Computed values

[PBE+SOC] Mg (space group Fm-3m): volume = 23 Å³/atom; vs measured: Mg (P63/mmc): volume = 23.24 Å³/atom (diffraction)
[DFT-PBEsol] Th₂BiPTe₂ (space group P-4m2, No. 115): volume = 28 Å³/atom
[SevenNet-0 (machine-learned potential)] Sr₃ZrRuO₇ (space group I4mm, No. 107): bulk modulus = 125 GPa
[DFT-PBEsol] cubic CsPbCl₃ (space group Pm-3m, No. 221): bulk modulus = 25 GPa; vs measured: bulk modulus = 20.5 GPa (cubic perovskite, 323 K, adiabatic, from single-crystal constants, pulse ultrasonic elastic constants)
[r²SCAN+D3(BJ)] SnSbCl (space group P3m1, No. 156), P = 6 GPa (remark: doubtful): density of states within about 0.2 eV of the Fermi level = 0.201 states/eV per atom
[SevenNet-0 (machine-learned potential)] GeTiO₄ (space group P-3m1, No. 164), P-3m1 atomic arrangement with 25% mixed pairs: energy relative to the P-6m2 order = 41.69 meV/atom
[Stillinger-Weber (force field)] Hg5S2Se2Te (space group Imm2): shear modulus (Hill average) = 19.06 GPa, Young's modulus (Hill average) = 51.25 GPa, Poisson's ratio (Hill average) = 0.344, longitudinal speed of sound in a polycrystal = 3.156 km/s, transverse speed of sound in a polycrystal = 1.537 km/s, elastic Debye temperature = 169.6 K
[MACE-MPA-0+D3(BJ) (machine-learned potential)] Sr₂HfSnO₆ (space group I4/m, No. 87): formation energy = -3.1 eV/atom
[vdW-DF-cx] PbGeSSe (space group R3m, No. 160): lowest optical phonon at the zone centre (negative if imaginary) = 62.51 cm⁻¹
[GFN1-xTB (tight binding)] SnPbSi₂Ge₄ (space group I-4, No. 82), (001) in-plane biaxial strain of -2%: energy relative to the unstrained cell = 6.262 meV/atom, mean in-plane stress, positive in tension = -1.965 GPa
[rigid-ion Morse (force field)] TiO₂-II (space group Pbcn, No. 60), under uniaxial strain of -1% in the [001] direction: energy relative to the unstrained cell = 1.057 meV/atom, uniaxial stress, positive in tension = -3.260 GPa
[DFT-PBE] In₄Ga₃BN₈ (space group Pm, No. 6): calculated band gap = 0.3 eV